{"compound": "Ca2Cu2Te3", "space_group": "C2/m", "method": "r2SCAN meta-GGA", "formation energy from the elements [eV/atom]": -1.10}
{"compound": "ZrIr2Pt", "space_group": "P4/mmm", "system": "(221) facet", "method": "r2SCAN meta-GGA", "surface energy [J/m2]": 2.72}
{"compound": "CaSi2B2O8", "space_group": "P-1", "method": "r2SCAN meta-GGA", "average volume per atom [Å³ per atom]": 8.3, "lab value": "CaSi2B2O8 (Pnma): volume = 10.45 Å³/atom (298 K, diffraction)"}
{"compound": "Hf3TaGaSi", "space_group": "C2", "method": "r2SCAN meta-GGA", "incompressibility [GPa]": 156}
{"compound": "PdCu2Sb2", "space_group": "C2/m", "method": "r²SCAN+rVV10", "net magnetic moment μ [Bohr magnetons per atom]": 0.00}
{"compound": "SiO2", "space_group": "C2", "method": "r²SCAN+rVV10", "formation energy from the elements [eV/atom]": -3.02, "lab value": "SiO2 (crII): formation enthalpy = -910.7 kJ/mol, or -3.1463 eV/atom (298.15 K, crystalline, low-temperature phase)"}
{"compound": "NaFe4N4", "space_group": "I4/m", "system": "double counting: fixed, bands: r2scan, kelvin: 600", "method": "r²SCAN+DMFT at 600 K with a fixed double counting", "magnetic-ion contribution to the states at the poorer edge of the DMFT gap (0 if there is no gap or a wide band sets it) [%]": 0.00}
{"compound": "AgGa2As", "space_group": "P1", "method": "r²SCAN+rVV10", "net magnetic moment μ [Bohr magnetons per atom]": 0.00}
{"compound": "B2O3", "space_group": "P1", "method": "r²SCAN+rVV10", "net magnetic moment μ [Bohr magnetons per atom]": 0.00}
{"compound": "InGa2AlO6", "space_group": "C2/c", "method": "r2SCAN meta-GGA", "calculated density [g/cm3]": 5.70, "decomposition energy ΔEd (compound minus competing phases) [meV/atom]": 19, "atomisation energy per atom [eV/atom]": 5.19}
{"compound": "Sr4CoP3", "space_group": "P2_1/m", "method": "r2SCAN meta-GGA", "largest local moment [μB]": 1.71, "magnetization [T]": 0.00, "ferromagnetic stabilization energy relative to the lowest competing magnetic order [meV per magnetic atom]": -6.9}
{"compound": "Zr2Ge3", "space_group": "Pmmn", "method": "r2SCAN meta-GGA", "average volume per atom [Å³ per atom]": 18.5}
{"compound": "LiGa2SbSe2", "space_group": "I-4m2", "system": "(001) facet", "method": "r²SCAN+rVV10", "surface energy [J/m2]": 0.51}
{"compound": "Pd5C3Bi", "space_group": "P-3", "method": "r2SCAN meta-GGA", "formation energy from the elements [eV/atom]": -0.05}
{"compound": "Bi2IrVTe6", "space_group": "P2_1", "method": "r²SCAN+rVV10", "formation energy from the elements [eV/atom]": -0.30}
{"compound": "TaMo2C2", "space_group": "C2/m", "system": "nonmagnetic calculation", "method": "r2SCAN meta-GGA", "formation energy from the elements [eV/atom]": -0.33}
{"compound": "Co3RhSi2", "space_group": "P4/mmm", "method": "r2SCAN meta-GGA", "calculated density [g/cm3]": 8.16, "decomposition energy ΔEd (compound minus competing phases) [meV/atom]": 147, "atomisation energy per atom [eV/atom]": 5.13, "DOS(EF) [per eV per atom]": 0.65}
{"compound": "HfMo2O5", "space_group": "Pc", "method": "r2SCAN meta-GGA", "remark": "the magnetic order is undecided", "largest local moment [μB]": 0.54, "magnetization [T]": 0.02, "modulus of the electron spin polarization P(EF) [%]": 5, "ferromagnetic stabilization energy relative to the lowest competing magnetic order [meV per magnetic atom]": 0.0}
{"compound": "Sn3SbAs", "space_group": "R-3m", "method": "r²SCAN+rVV10", "average volume per atom [Å³ per atom]": 27.0}
{"compound": "Mn6CoIr", "space_group": "I4/mmm", "method": "r2SCAN meta-GGA", "energy lowering from the most stable collinear to a spiral spin structure [meV per magnetic atom]": 0.0, "spin-spiral rotation angle per unit length [° per nm]": 0, "angle away from parallel or antiparallel alignment for the spiral's nearest rotating spins [deg]": 0.00, "portion of the energy cost of twisting the magnetic order offset by frustrated couplings [%]": 55}
{"compound": "K4Ag3SnF14", "space_group": "R-3m", "method": "HSE06 hybrid DFT", "theoretical smallest valence-to-conduction band separation at the same k-point [eV]": 2.26}
{"compound": "KLiMgTe2", "space_group": "I-4m2", "method": "r²SCAN+rVV10", "average volume per atom [Å³ per atom]": 30.4}
{"compound": "HfTiReAu", "space_group": "P4/nmm", "method": "r2SCAN meta-GGA", "calculated density [g/cm3]": 14.70, "decomposition energy ΔEd (compound minus competing phases) [meV/atom]": 40, "atomisation energy per atom [eV/atom]": 5.99, "DOS(EF) [per eV per atom]": 0.80}
{"compound": "TiMoPt2", "space_group": "Pmma", "method": "r2SCAN meta-GGA", "formation energy from the elements [eV/atom]": -0.68}